crystal, space group, system, experimental value, method, remark, highest-frequency Γ mode without LO–TO splitting [cm-1]
ordered Sn0.25Ge0.25Si0.5O2, #71, -, -, PBEsol, without LO-TO splitting, 877
HfSn2C3, P3m1, -, -, MACE-MPA-0 (machine-learned potential), without LO-TO splitting, 572
Hf2IrPd, #139, -, -, PET-OMat-S (machine-learned potential), without LO-TO splitting, 134
PbSiSn2, #187, -3% uniaxial strain along [0001], -, PBEsol, without LO-TO splitting, 412
wurtzite CdS, -, -0.75% uniaxial strain along [1-100], "CdS (F-43m): highest zone-centre phonon 246 cm⁻¹ (film, 4.1 nm, 100 K, in situ resonant Raman)", LDA, without LO-TO splitting, 313
Br2I3InK4, #12, +3% uniaxial strain along [010], -, r²SCAN+D4, without LO-TO splitting, 129
ordered CuTlSe1.5S0.5, #5, at 4 GPa, -, r2SCAN, without LO-TO splitting, 319
InLu2O6Sn3, #12, -3% biaxial strain in the (010) plane, -, r2SCAN, without LO-TO splitting, 599
O4ScV, #13, -, "O4ScV (I41/a): highest zone-centre phonon 826.1 cm⁻¹ (powder, Raman)", PBEsol, without LO-TO splitting, 847
InPd2Y, #194, at 9 GPa, -, r2SCAN, without LO-TO splitting, 201
AgK2O4Sb, #82, -2% biaxial strain in the (001) plane, -, PBEsol, without LO-TO splitting, 668
AsBa2Br2SbSr2, #10, -, -, MACE-MPA-0 (machine-learned potential), without LO-TO splitting, 138
ordered Rb0.5Cs0.5NaSe0.5S0.5, #44, -, -, MACE-MPA-0 (machine-learned potential), without LO-TO splitting, 206
In2RhY, #63, -, -, HSE06, without LO-TO splitting, 178
B2Co2MnNi, #42, +0.75% shear strain between [001] and [100], -, PBEsol, without LO-TO splitting, 562
2H-WS2, P63/mmc, -, "highest zone-centre phonon 438.3 cm⁻¹ (powder, 300 K, infrared reflectance)", rev-vdW-DF2, without LO-TO splitting, 430
Pb2S4SnZn, #25, -, -, PET-MAD-S 1.6 (machine-learned potential), without LO-TO splitting, 252
Ba2Lu2O5, #123, -3% biaxial strain in the (001) plane, -, PBEsol, without LO-TO splitting, 696
Fe2MgPSi, #107, -, -, r2SCAN, without LO-TO splitting, 457
zinc-blende GaSb, F-43m, +3.6% shear strain between [001] and [110], "unstrained GaSb (zinc blende, F-43m): highest zone-centre phonon 225.6 cm⁻¹ (Raman scattering)", PBEsol, without LO-TO splitting, 223
GeLi2RaSe4, #121, -, -, PBEsol, without LO-TO splitting, 299
AgNaS, #187, -, -, PBEsol, without LO-TO splitting, 224
CGe3Si2, #156, -1% biaxial strain in the (10-10) plane, -, r2SCAN, without LO-TO splitting, 763
AlAs4Ga5Sb2, #156, -, -, PBEsol, without LO-TO splitting, 332
Ga4PAs3, P-4m2, -, -, r2SCAN, without LO-TO splitting, 357
S2Ti, #136, -, -, LDA, without LO-TO splitting, 422
Ga5N3As2, R3m, at 7.5 GPa, -, r2SCAN, without LO-TO splitting, 678
In2SeCl4, I4/mmm, -, -, LDA, without LO-TO splitting, 264
MgNi3Ag2, P-3m1, on the lattice of MgPd3Ag2, -, PBEsol, without LO-TO splitting, 228
NO2SbSr, #46, -, -, r2SCAN, without LO-TO splitting, 886
ordered Cd0.2Hg0.6Zn0.2Se, #44, at 8 GPa, -, PET-OMAD-S (machine-learned potential), without LO-TO splitting, 254
SeTe2, P1, "+1% biaxial strain in the (001) plane, other dimensions held", -, r²SCAN+D3(BJ), without LO-TO splitting, 176